DFT results

Formula, Space group, System, Method, Remark, Result, measured
domeykite (copper(I) arsenide), -, -, LDA, -, density of states within about 0.4 eV of the Fermi level 0.247 states/eV per atom, -
TaSe2, Pa-3, -, r²SCAN+rVV10, -, density of states within about 0.4 eV of the Fermi level 0.929 states/eV per atom; shear modulus (Hill average) 41.90 GPa; Young's modulus (Hill average) 112.4 GPa; energy relative to the trigonal prismatic (2H) structure 468.8 meV/atom; Poisson's ratio (Hill average) 0.341; longitudinal speed of sound in a polycrystal 4.443 km/s, -
Mn2Zr Laves phase, -, -, RPBE, -, density of states within about 0.4 eV of the Fermi level 1.173 states/eV per atom; spin polarisation near the Fermi level 20.27 %; largest spin moment on one atom 1.812 μB, -
W3SnO8, No. 148, -, PW91, -, density of states within about 0.4 eV of the Fermi level 0.467 states/eV per atom, -
TaSi5C6, No. 156, -, GFN1-xTB (tight binding), -, density of states within about 0.4 eV of the Fermi level 0.227 states/eV per atom, -
Pb3C2Ge, No. 156, -, PBE, -, density of states within about 0.4 eV of the Fermi level 0.237 states/eV per atom, -
FeVO4, Cmcm, on the lattice of FePO4, PBE, "doubtful: the average over energy may be far from the value at the Fermi level itself, and can even change the other way", density of states within about 0.4 eV of the Fermi level 0.419 states/eV per atom; spin polarisation near the Fermi level -33.22 %, -
chromium(III) nitride, No. 139, -0.5% (001) biaxial strain, LDA, doubtful, density of states within about 0.4 eV of the Fermi level 0.731 states/eV per atom, -
cubic perovskite MoPbO3, -, -, PBEsol, -, density of states within about 0.4 eV of the Fermi level 0.431 states/eV per atom; shear modulus (Hill average) 55.89 GPa; Young's modulus (Hill average) 153.9 GPa; elastic constant C11 353.4 GPa; elastic constant C12 135.1 GPa; elastic constant C44 34.45 GPa, -
Mo3ZrCr4N8, No. 8, -, PBEsol, -, density of states within about 0.4 eV of the Fermi level 0.548 states/eV per atom, -
W3TaS4Se4, No. 156, -, SCAN, -, density of states within about 0.4 eV of the Fermi level 0.175 states/eV per atom, -
manganese aluminium boride MAB phase, -, "AFM, alternating (001) planes", PBE, -, density of states within about 0.4 eV of the Fermi level 0.493 states/eV per atom; largest spin moment on one atom 0.747 μB; energy relative to the ferromagnetic start -22.11 meV per Mn atom, "Mn2AlB2 (Cmmm): ordered moment = 0.71 μB (for Mn, 1.6 K, neutron powder diffraction)"
Co6HfGe6, No. 191, uniaxially strained by -2% along [11-20], PBE, -, density of states within about 0.4 eV of the Fermi level 0.675 states/eV per atom, -
palladium diantimonide, No. 205, -, r²SCAN, -, density of states within about 0.4 eV of the Fermi level 0.310 states/eV per atom, -
Mg2Cd6S3Se5, No. 160, -, PBEsol, doubtful, density of states within about 0.4 eV of the Fermi level 0.083 states/eV per atom, -
Mo3WHf2N6, No. 156, P = 4.5 GPa, WC, -, density of states within about 0.4 eV of the Fermi level 0.393 states/eV per atom, -